Calculated properties

crystal	space group	system	functional	result	experiment
ZnCuO2	P3m1	-	vdW-DF-cx	DOS near E_F (about ±0.2 eV) 0.698 states/eV per atom; avg. Fermi velocity v_F 2.127 10⁵ m/s	-
MgPt4Sc5	P4/mmm	-	r2SCAN meta-GGA	DOS near E_F (about ±0.2 eV) 0.566 states/eV per atom	-
Sn2In4AgLiSr2	Amm2	-	HSE03	DOS near E_F (about ±0.2 eV) 0.166 states/eV per atom	-
In4AuY5	P4/mmm	-	OFR2	DOS near E_F (about ±0.2 eV) 0.653 states/eV per atom	-
CuPt7	Fm-3m	under uniaxial strain of +2% in the [111] direction	r2SCAN meta-GGA	DOS near E_F (about ±0.2 eV) 1.194 states/eV per atom; E(ε) − E(0) 4.422 meV/atom; uniaxial tensile stress (negative in compression) 4.848 GPa	-
Ni3CoPt4Mn	Imm2	-	N12	DOS near E_F (about ±0.2 eV) 1.097 states/eV per atom; spin polarization near the Fermi level -35.35 %; largest atomic spin magnetic moment 3.115 Bohr magnetons	-
Co5Ir2Pt3	P3m1	(0001) plane strained biaxially by +2.25%, remaining dimensions unchanged	r2SCAN meta-GGA	DOS near E_F (about ±0.2 eV) 0.966 states/eV per atom; spin polarization near the Fermi level -37.60 %; largest atomic spin magnetic moment 2.093 Bohr magnetons; mean in-plane stress σ_∥ (positive = tensile) 11.76 GPa	-
InNi2PdSb	P3m1	-	WC	DOS near E_F (about ±0.2 eV) 0.551 states/eV per atom	-
CoOs4Hf5	P4/mmm	-	HSE12s	DOS near E_F (about ±0.2 eV) 0.179 states/eV per atom	-
Cu3Pt	P4/nmm	(001) biaxial strain, ε = +1.2%	DFT-LDA	DOS near E_F (about ±0.2 eV) 0.505 states/eV per atom	-
Heusler InPd2Mn	-	(001) biaxial strain, ε = +2%	GGA-PBEsol	DOS near E_F (about ±0.2 eV) 0.512 states/eV per atom; avg. Fermi velocity v_F 6.398 10⁵ m/s; spin polarization near the Fermi level -25.95 %; largest atomic spin magnetic moment 3.862 Bohr magnetons; magnetocrystalline anisotropy K per atom (K > 0 for an easy axis) 0.031 meV/atom; E_MCA/V (easy axis positive) 0.314 MJ/m³	unstrained InPd2Mn (Fm-3m): ordered moment 4.3 μB (powder, for Mn, neutron diffraction)
NiSi	Pmmn	under +1.12% shear between [001] and [010]	r2SCAN meta-GGA	DOS near E_F (about ±0.2 eV) 0.258 states/eV per atom; avg. Fermi velocity v_F 6.158 10⁵ m/s; E(ε) − E(0) 0.608 meV/atom; tangential stress 1.540 GPa	-
Al4Ni5W	P4/mmm	(001) plane strained biaxially by +3%, remaining dimensions unchanged	r2SCAN meta-GGA	DOS near E_F (about ±0.2 eV) 0.608 states/eV per atom; E(ε) − E(0) 27.16 meV/atom; mean in-plane stress σ_∥ (positive = tensile) 11.24 GPa	-
K2NiF4-type VSr2O4	-	(100) plane strained biaxially by -1.5%, remaining dimensions unchanged	DFT-LDA	DOS near E_F (about ±0.2 eV) 0.321 states/eV per atom; spin polarization near the Fermi level 78.51 %; largest atomic spin magnetic moment 0.651 Bohr magnetons	-
TaZrSTe3	P3m1	(0001) biaxial strain, ε = -3%	DFT-LDA	DOS near E_F (about ±0.2 eV) 0.656 states/eV per atom	-
Pd3CoTi2Ge3	Amm2	-	r2SCAN meta-GGA	DOS near E_F (about ±0.2 eV) 0.638 states/eV per atom; spin polarization near the Fermi level 10.77 %; largest atomic spin magnetic moment 1.580 Bohr magnetons	-
Ga2Au2Sr	P4/nmm	-	DFT-LDA	DOS near E_F (about ±0.2 eV) 0.436 states/eV per atom	-
Mn5VTa4	P4/mmm	(001) biaxial strain, ε = +1%	DFT-LDA	DOS near E_F (about ±0.2 eV) 0.341 states/eV per atom	-
V3Ag2	I4/mmm	on the lattice of Ti3Ag2	GGA-PBEsol	DOS near E_F (about ±0.2 eV) 0.962 states/eV per atom; shear modulus (VRH average) 33.73 GPa; Hill-averaged Young's modulus 87.20 GPa; elastic stiffness constant C11 133.3 GPa; elastic stiffness constant C12 43.61 GPa; elastic stiffness constant C13 54.79 GPa	-
CdO	Pm-3m	under an applied pressure of 12 GPa	vdW-DF-cx	DOS near E_F (about ±0.2 eV) 0.222 states/eV per atom; avg. Fermi velocity v_F 1.698 10⁵ m/s	-
AlNi4U	F-43m	-	LDA (VWN)	DOS near E_F (about ±0.2 eV) 1.482 states/eV per atom	-
Ag5Pd4	Immm	(100) plane strained biaxially by +3%, remaining dimensions unchanged	r2SCAN+D3(BJ)-ATM	DOS near E_F (about ±0.2 eV) 0.411 states/eV per atom	-
Co6CuAu	P2/m	-	r2SCAN meta-GGA	DOS near E_F (about ±0.2 eV) 0.752 states/eV per atom; spin polarization near the Fermi level -67.72 %; largest atomic spin magnetic moment 1.934 Bohr magnetons	-
Rh7Au2	P-31m	-	r2SCAN meta-GGA	DOS near E_F (about ±0.2 eV) 1.677 states/eV per atom	-
HfV3CN3	P4/mmm	-	r2SCAN meta-GGA	DOS near E_F (about ±0.2 eV) 0.805 states/eV per atom; spin polarization near the Fermi level 68.51 %; largest atomic spin magnetic moment 1.544 Bohr magnetons	-
Al5Ni3IrRu	P4mm	(001) biaxial strain, ε = +2%	GGA-PBEsol	DOS near E_F (about ±0.2 eV) 0.397 states/eV per atom; mean in-plane stress σ_∥ (positive = tensile) 3.868 GPa	-
TiHfC	P4/nmm	-	SCAN+rVV10	DOS near E_F (about ±0.2 eV) 0.524 states/eV per atom	-
Al4Cu2Co	Cmmm	-	MS0	DOS near E_F (about ±0.2 eV) 0.273 states/eV per atom	-
Ag2CoLa4	C2/m	under an applied pressure of 6 GPa	optB88-vdW	DOS near E_F (about ±0.2 eV) 0.922 states/eV per atom	-
LaMg2Sr	Fm-3m	-	BLYP+U+SOC	DOS near E_F (about ±0.2 eV) 1.062 states/eV per atom	-
ZnAu2PdY4	R-3m	+2% strain along [11-20], no Poisson relaxation	GGA-PBEsol	DOS near E_F (about ±0.2 eV) 0.611 states/eV per atom; E(ε) − E(0) 3.553 meV/atom; uniaxial tensile stress (negative in compression) 2.543 GPa	-
ZnPd2Ag	Fm-3m	input cell with Fm-3m symmetry	optB88-vdW	DOS near E_F (about ±0.2 eV) 0.214 states/eV per atom; avg. Fermi velocity v_F 8.754 10⁵ m/s	-